Simulation summary

formula & symmetry & case & theory & remark & result & experiment \\
\hline
Ga3 N4 Y1 & P6_3/mmc, no. 194 & - & r2SCAN meta-GGA & - & calculated least direct gap 0.88 eV & - \\
Ag3 O2 Zn1 & Pmm2, no. 25 & - & r2SCAN meta-GGA & - & volume 14.6 Å³ per atom & - \\
BiAs (bismuth arsenide) & Pnma, no. 62 & NSP calculation & r2SCAN+rVV10 & - & energy of formation 0.00 eV per atom & - \\
ZnTe (zinc telluride) & Pnma, no. 62 & - & r2SCAN meta-GGA & - & energy of formation -0.45 eV per atom & ZnTe (F-43m): formation enthalpy -119 kJ/mol, or -0.618 eV per atom (at 298 K) \\
Fe3 Ru1 Sc2 & P6_3/mmc, no. 194 & - & DFT (PBEsol) & - & density 7.15 g/cm³; energy above competing phases -10 meV/atom; states at Fermi level 0.86 per eV per atom & - \\
Fe8 Nb3 Zr1 & P3m1, no. 156 & - & DFT (PBEsol) & - & volume 12.7 Å³ per atom & - \\
Rb2GeF6 & P4/mmm & - & r2SCAN meta-GGA & - & energy of formation -2.72 eV per atom & - \\
KLaReTcO6 & P21/m & - & HSE06 hybrid DFT & - & energy of formation -2.12 eV per atom & - \\
Cu2 N4 Si1 Sn3 & P-1, no. 2 & - & r2SCAN+rVV10 & - & energy of formation -0.17 eV per atom & - \\
PbTiO3 (PTO) & Pcca, no. 54 & - & G0W0 with spin-orbit coupling & - & calculated band gap 4.24 eV & - \\
Nb3 O7 & I4/mmm, no. 139 & - & r2SCAN meta-GGA & the magnetic order is undecided & largest atomic moment 0.15 μB; magnetisation 0.03 T; size of the spin polarisation at Fermi level 35 % & - \\
Co1 In1 Pt1 & Cmcm, no. 63 & - & r2SCAN meta-GGA & - & volume 16.7 Å³ per atom & - \\
NiPt & Pmma & (101) surface & r2SCAN meta-GGA & - & work function 4.71 eV & - \\
O4 Tc1 Ti1 & P-42_1m, no. 113 & - & HSE06 hybrid DFT & - & calculated band gap 2.16 eV & - \\
pyrite-type manganese disulfide & - & - & r2SCAN+rVV10 & - & density 3.62 g/cm³; energy above competing phases 62 meV/atom; cohesive energy 3.94 eV/atom & density 3.47 g/cm³ (hauerite, natural mineral, specific gravity, 2.62% Fe) \\
Fe1 La1 Mn1 O6 Sr1 & R3, no. 146 & - & r2SCAN+U & - & volume 11.6 Å³ per atom & - \\
Ba1 Hf1 S2 Se1 & P2_12_12_1, no. 19 & - & r2SCAN+rVV10 & - & bulk modulus 77 GPa & - \\
TiBO3 (titanium borate) & C2/c, no. 15 & - & r2SCAN+U & - & density 3.73 g/cm³; energy above competing phases -44 meV/atom & - \\
Mn2 O6 Si1 Sn1 & P2_1/c, no. 14 & - & r2SCAN+U+rVV10 & - & density 4.89 g/cm³; energy above competing phases 50 meV/atom & - \\
Ruddlesden-Popper Sr3Mo2O7 & I4/mmm, no. 139 & - & r2SCAN meta-GGA & - & volume 13.6 Å³ per atom & - \\
tetragonal dimanganese boride & I4/mcm, no. 140 & (112) face & r2SCAN meta-GGA & - & surface energy 2.48 J/m² & - \\
Ag4 F14 Fe3 Li1 & R-3m, no. 166 & - & HSE06 hybrid DFT & - & calculated least direct gap 2.19 eV & - \\
GeTe & Cmcm & (010) surface & r2SCAN+rVV10 & - & surface energy 0.18 J/m² & - \\
Hg1 K2 Sn1 & Cmcm, no. 63 & - & r2SCAN+rVV10 & - & calculated least direct gap 0.38 eV & - \\